Hf3Zr2O10 (space group I4/mmm) by MACE-MPA-0 (machine-learned potential) => Hill shear modulus 96.27 GPa, aggregate Young's modulus Y (VRH) 254.8 GPa, elastic constant C11 365.1 GPa, elastic constant C12 270.0 GPa, elastic constant C13 85.65 GPa, elastic constant C33 550.5 GPa
TaCuAl2 (space group I-4m2, no. 119) by MACE-MPA-0 (machine-learned potential) => Hill shear modulus 45.91 GPa, aggregate Young's modulus Y (VRH) 125.2 GPa, elastic constant C11 187.2 GPa, elastic constant C12 179.3 GPa, elastic constant C13 102.3 GPa, elastic constant C33 235.2 GPa
ZrHfC2 (space group P4/mmm) by PET-OMAD-S (machine-learned potential) => Hill shear modulus 147.2 GPa, aggregate Young's modulus Y (VRH) 362.4 GPa, elastic constant C11 416.4 GPa, elastic constant C12 171.3 GPa, elastic constant C13 85.54 GPa, elastic constant C33 500.3 GPa
ordered Mg0.75Zn0.25SiAs2 (space group P1, no. 1) by MACE-MPA-0+D3(BJ) (machine-learned potential) => Hill shear modulus 22.76 GPa, aggregate Young's modulus Y (VRH) 61.64 GPa
Hf5C4N (space group R-3m) by MACE-MPA-0 (machine-learned potential) => Hill shear modulus 196.5 GPa, aggregate Young's modulus Y (VRH) 477.4 GPa, elastic constant C11 550.5 GPa, elastic constant C12 153.2 GPa, elastic constant C13 147.9 GPa, elastic constant C33 514.6 GPa
RuV2NbO8 (space group C2/m) by PET-OMat-S (machine-learned potential) => Hill shear modulus 95.58 GPa, aggregate Young's modulus Y (VRH) 245.3 GPa
CoNi3 (space group R-3m, no. 166) by MEAM (force field) => Hill shear modulus 92.94 GPa, aggregate Young's modulus Y (VRH) 242.0 GPa, elastic constant C11 343.6 GPa, elastic constant C12 136.4 GPa, elastic constant C13 127.5 GPa, elastic constant C33 364.5 GPa
cubic boron antimonide by rev-vdW-DF2 => Hill shear modulus 84.34 GPa, aggregate Young's modulus Y (VRH) 195.8 GPa, elastic constant C11 181.0 GPa, elastic constant C12 53.68 GPa, elastic constant C44 101.8 GPa
In4SbAlAs5P (space group Cm) by PET-OMat-S (machine-learned potential) => Hill shear modulus 15.05 GPa, aggregate Young's modulus Y (VRH) 40.65 GPa, ν (Hill average) 0.350, polycrystalline longitudinal sound velocity 3.663 km/s, vt (polycrystal) 1.758 km/s, Debye temperature from elastic wave velocities 192.0 K
Ba2ZrPbO6 (space group P4/mmm, no. 123) by SevenNet-0 (machine-learned potential) => Hill shear modulus 69.15 GPa, aggregate Young's modulus Y (VRH) 173.8 GPa, elastic constant C11 209.0 GPa, elastic constant C12 83.95 GPa, elastic constant C13 64.00 GPa, elastic constant C33 228.8 GPa
CaZn2AsBi (space group P3m1) by PET-OMAD-S (machine-learned potential) => Hill shear modulus 14.53 GPa, aggregate Young's modulus Y (VRH) 39.66 GPa, elastic constant C11 84.44 GPa, elastic constant C12 37.53 GPa, elastic constant C13 30.97 GPa, elastic constant C33 72.95 GPa
InGaSb2 (space group P3m1) by PET-MAD-S 1.6 (machine-learned potential) => Hill shear modulus 24.62 GPa, aggregate Young's modulus Y (VRH) 62.35 GPa, elastic constant C11 79.66 GPa, elastic constant C12 29.91 GPa, elastic constant C13 21.43 GPa, elastic constant C33 95.42 GPa
aluminum nitride (AlN) (space group Fm-3m, no. 225) by PBE+D3 => Hill shear modulus 226.9 GPa, aggregate Young's modulus Y (VRH) 528.4 GPa, energy relative to wurtzite 137.1 meV per atom; vs observed: AlN (P63mc): shear modulus = 131 GPa (ceramic, average over several tests, plate impact tests), Young's modulus = 308 GPa (298 K)
CrTiMoN3 (space group P3m1, no. 156) by MACE-MPA-0 (machine-learned potential) => Hill shear modulus 66.11 GPa, aggregate Young's modulus Y (VRH) 181.3 GPa, elastic constant C11 371.3 GPa, elastic constant C12 168.9 GPa, elastic constant C13 194.8 GPa, elastic constant C33 272.7 GPa
Mn7Co (space group Pmmm, no. 47) by PET-OMat-S (machine-learned potential) => Hill shear modulus 79.51 GPa, aggregate Young's modulus Y (VRH) 185.6 GPa
tin selenide (SnSe) (space group Fm-3m, no. 225), fixed GeSe cell by PBEsol => Hill shear modulus 40.19 GPa, aggregate Young's modulus Y (VRH) 108.7 GPa, elastic constant C11 311.3 GPa, elastic constant C12 28.62 GPa, elastic constant C44 10.91 GPa, ν (Hill average) 0.352; vs observed: unstrained SnSe (α, Pnma): shear modulus = 16 GPa, Young's modulus = 39 GPa, Poisson's ratio = 0.22
In2AlN3 (space group P-3m1, no. 164) by PET-OMat-S (machine-learned potential) => Hill shear modulus 104.7 GPa, aggregate Young's modulus Y (VRH) 262.7 GPa, elastic constant C11 326.9 GPa, elastic constant C12 125.8 GPa, elastic constant C13 75.35 GPa, elastic constant C33 398.2 GPa
BaHfS3 (space group P4mm) by PET-OMAD-S+D3(BJ) (machine-learned potential) => Hill shear modulus 47.94 GPa, aggregate Young's modulus Y (VRH) 120.8 GPa, elastic constant C11 185.3 GPa, elastic constant C12 32.66 GPa, elastic constant C13 32.92 GPa, elastic constant C33 185.3 GPa
HfZrTiN3 (space group P3m1, no. 156) by PET-OMat-S (machine-learned potential) => Hill shear modulus 143.2 GPa, aggregate Young's modulus Y (VRH) 359.3 GPa, elastic constant C11 419.1 GPa, elastic constant C12 138.4 GPa, elastic constant C13 168.0 GPa, elastic constant C33 404.4 GPa
SnPb (space group Fm-3m, no. 225) by PET-OMAD-S (machine-learned potential) => Hill shear modulus 15.08 GPa, aggregate Young's modulus Y (VRH) 40.89 GPa, elastic constant C11 109.1 GPa, elastic constant C12 16.18 GPa, elastic constant C44 5.39 GPa, ν (Hill average) 0.355
FePtB (space group Cm) by MACE-MPA-0 (machine-learned potential) => Hill shear modulus 36.09 GPa, aggregate Young's modulus Y (VRH) 102.1 GPa
Mg3SSe2 (space group Imm2, no. 44) by PBEsol => Hill shear modulus 16.07 GPa, aggregate Young's modulus Y (VRH) 43.64 GPa, ν (Hill average) 0.358, polycrystalline longitudinal sound velocity 4.985 km/s, vt (polycrystal) 2.344 km/s
wurtzite ZnSe (space group P63mc) by PBE+D3(BJ) => Hill shear modulus 26.80 GPa, aggregate Young's modulus Y (VRH) 70.56 GPa, E − EZB 5.37 meV per atom, ν (Hill average) 0.316, polycrystalline longitudinal sound velocity 4.334 km/s; vs observed: ZnSe (F-43m): shear modulus = 29.1 GPa, Young's modulus = 71 GPa (Kodak Irtran 4), Poisson's ratio = 0.29, longitudinal speed of sound = 4.58 km/s
stannite Cu2HgSiTe4 (space group I-42m) by r2SCAN => Hill shear modulus 24.03 GPa, aggregate Young's modulus Y (VRH) 62.72 GPa, elastic constant C11 74.59 GPa, elastic constant C12 42.61 GPa, elastic constant C13 44.23 GPa
rock-salt LaN (space group Fm-3m) by PW91 => Hill shear modulus 71.42 GPa, aggregate Young's modulus Y (VRH) 179.4 GPa, elastic constant C11 209.6 GPa, elastic constant C12 79.08 GPa, elastic constant C44 75.84 GPa, ν (Hill average) 0.256
wurtzite mercury telluride, fixed CdTe cell by PET-MAD-S 1.6+D3(BJ) (machine-learned potential) => Hill shear modulus 12.96 GPa, aggregate Young's modulus Y (VRH) 35.44 GPa, elastic constant C11 63.22 GPa, elastic constant C12 39.10 GPa, elastic constant C13 29.53 GPa, elastic constant C33 78.19 GPa; vs observed: unstrained HgTe (F-43m): shear modulus = 14.6 GPa (290 K, Hill average from single-crystal stiffnesses), Young's modulus = 39.4 GPa (290 K, Hill average from single-crystal stiffnesses)
ordered Cd0.5Hg0.5Se0.5Te0.5 (space group I-4m2, no. 119) by Stillinger-Weber (force field) => Hill shear modulus 19.69 GPa, aggregate Young's modulus Y (VRH) 51.78 GPa, elastic constant C11 75.51 GPa, elastic constant C12 28.07 GPa, elastic constant C13 36.42 GPa, elastic constant C33 66.81 GPa
B2AlSb3 (space group Imm2) by SevenNet-l3i5 (machine-learned potential) => Hill shear modulus 34.53 GPa, aggregate Young's modulus Y (VRH) 87.69 GPa, ν (Hill average) 0.270, empirically estimated Vickers hardness 5.214 GPa, polycrystalline longitudinal sound velocity 4.580 km/s, vt (polycrystal) 2.571 km/s
ordered AlTe0.5Se0.5 (space group R3m, no. 160) by PET-OMAD-S+D3(BJ) (machine-learned potential) => Hill shear modulus 10.40 GPa, aggregate Young's modulus Y (VRH) 28.47 GPa, elastic constant C11 77.16 GPa, elastic constant C12 28.39 GPa, elastic constant C13 17.93 GPa, elastic constant C33 52.35 GPa
CoCu2Ti (space group P4mm, no. 99) by PET-OMat-S (machine-learned potential) => Hill shear modulus 30.55 GPa, aggregate Young's modulus Y (VRH) 85.75 GPa, elastic constant C11 172.1 GPa, elastic constant C12 170.9 GPa, elastic constant C13 113.3 GPa, elastic constant C33 196.0 GPa
Zr2RuN3 (space group P-3m1, no. 164) by PET-OMat-S (machine-learned potential) => Hill shear modulus 136.9 GPa, aggregate Young's modulus Y (VRH) 349.7 GPa, elastic constant C11 458.6 GPa, elastic constant C12 151.2 GPa, elastic constant C13 193.4 GPa, elastic constant C33 369.1 GPa
yttrium orthoaluminate (YAlO3) (space group R32, no. 155) by SCAN => Hill shear modulus 84.15 GPa, aggregate Young's modulus Y (VRH) 220.0 GPa, elastic constant C11 344.0 GPa, elastic constant C12 157.3 GPa, elastic constant C13 128.3 GPa